MACE-MPA-0 (machine-learned potential) run on InPt2U (space group I4/mmm), (001)-plane biaxial strain: +2% finished: volume = 20.4 Å³/atom
PET-OMat-S (machine-learned potential) run on Pt2B (space group Pnnm) finished: volume = 13.3 Å³/atom
PET-OMat-S (machine-learned potential) run on InGe2Te3 (space group Immm), +3% biaxial strain in the (001) plane finished: volume = 29.5 Å³/atom
rev-vdW-DF2 run on GeSe (space group P63mc) finished: volume = 28.6 Å³/atom [expt.: GeSe (Pnma): volume = 22.57 Å³/atom (diffraction)]
DFT-PBEsol run on AlNiCo2 (space group Fm-3m), +1.6% [111] uniaxial strain finished: volume = 11.0 Å³/atom
DFT-PBEsol run on AlCuAu2Te4 (space group P1) finished: volume = 28.2 Å³/atom
DFT (r2SCAN) run on BiCrS2 (space group C2/m) finished: volume = 21.9 Å³/atom
MACE-MPA-0 (machine-learned potential) run on RuZr6C (space group P-1) finished: volume = 19.4 Å³/atom
DFT (LDA) run on CdPb2S3 (space group I4/mmm), (110)-plane biaxial strain: +1% finished: volume = 23.5 Å³/atom
MACE-MPA-0 (machine-learned potential) run on AlInP2 (space group P-4m2), +2% [001] uniaxial strain finished: volume = 23.6 Å³/atom
hybrid DFT (HSE06) run on K2Sb2SSe3 (space group P1), at 6 GPa finished: volume = 25.1 Å³/atom
PET-OMat-S (machine-learned potential) run on GaAu2CoSc4 (space group R-3m) finished: volume = 18.6 Å³/atom